compound	space group	system	theory	remark	result	measured
trigonal RhLaTe	P3m1	-	r2SCAN	-	formation energy per atom -1.3 eV per atom	-
orthorhombic NiGeSe	Pca2_1	-	r2SCAN	-	bulk modulus B_0 113 GPa	-
alpha-NaFeO2-type BiKS2	-	-	HSE06	-	calculated energy gap 2.1 eV	band gap = 1.55 eV (powder, diffuse reflectance)
GaHfTaO6	P312	-	HSE06	-	calculated energy gap 4.7 eV	-
hexagonal OsThC6	P6/mmm	-	r²SCAN+rVV10	-	total magnetic moment per atom 0.0 Bohr magnetons per atom	-
Zn5(ClO4)(NO3)9	P1	-	r²SCAN+rVV10	-	rigidity modulus 14 GPa; E 36 GPa	-
tetragonal OsGaSr2O6	I4/m	-	r2SCAN	-	total magnetic moment per atom 0.0 Bohr magnetons per atom	-
rhombohedral PdNiO2	R-3m	-	r2SCAN	-	calculated energy gap 0.0 eV	-
cubic RuTi3	Fm-3m	-	PBEsol	-	max. atomic moment 0.67 μ_B; μ_0M 0.00 T; abs((N_↑ − N_↓)/(N_↑ + N_↓)) at E_F 0.0 %; lowest energy among non-FM spin configurations, referenced to FM -15 meV per magnetic atom	-
tetragonal Ag2KAsSe4	I-42m	-	HSE06	-	calculated energy gap 0.8 eV	-
monoclinic BiHoSr2O6	P2_1/c	-	PBE	4f moments left out	total magnetic moment per atom 0.0 Bohr magnetons per atom	-
monoclinic Ni4ZnNa3O8	P2/m	-	r2SCAN	-	D_calc 5.36 g/cm3; energy relative to competing phases 25 meV per atom; cohesive energy of the solid 4.26 eV per atom	-
rhombohedral MnBa3O4	R-3c	-	r²SCAN+rVV10	-	rigidity modulus 34 GPa; E 89 GPa	-
monoclinic RuCrBaH6	C2/c	-	r2SCAN	-	total magnetic moment per atom 0.0 Bohr magnetons per atom	-
NaBaCd4	P63mc	-	r2SCAN	-	total magnetic moment per atom 0.0 Bohr magnetons per atom	-
triclinic Ga2BaGeTe6	P1	-	HSEsol	-	calculated smallest direct band-gap energy E_g,dir 1.75 eV; D_calc 5.61 g/cm3	-
hexagonal NbB3	P6_3/mmc	-	r2SCAN	-	cell volume per atom 10 Å³/atom	-
monoclinic Fe2BiLaO6	Cm	-	r2SCAN	-	cell volume per atom 12 Å³/atom	-
KGa2Bi3	P-421m	-	r2SCAN	-	cell volume per atom 30 Å³/atom	-
orthorhombic Li2SiO3	Cmc2_1	start: r²SCAN	GW (G₀W₀@r²SCAN)	-	calculated energy gap 9.0 eV	-
tetragonal Ni3Ca2As4	P4mm	-	r2SCAN	-	D_calc 5.83 g/cm3; energy relative to competing phases 24 meV per atom; cohesive energy of the solid 4.03 eV per atom; DOS(E_F) 0.52 per eV per atom	-
Tb3NiAl5	P-62m	-	r2SCAN	-	rigidity modulus 63 GPa; E 153 GPa	-
OsO2	I4/m	compare: structure	PBEsol against the same structure	-	relative energy ΔE_PBEsol referenced to the lower-energy structure reported for the trial 89 meV per atom	-
tetragonal RhOs4Ta2TiB2	P4/mbm	-	PBE	-	total magnetic moment per atom 0.0 Bohr magnetons per atom	-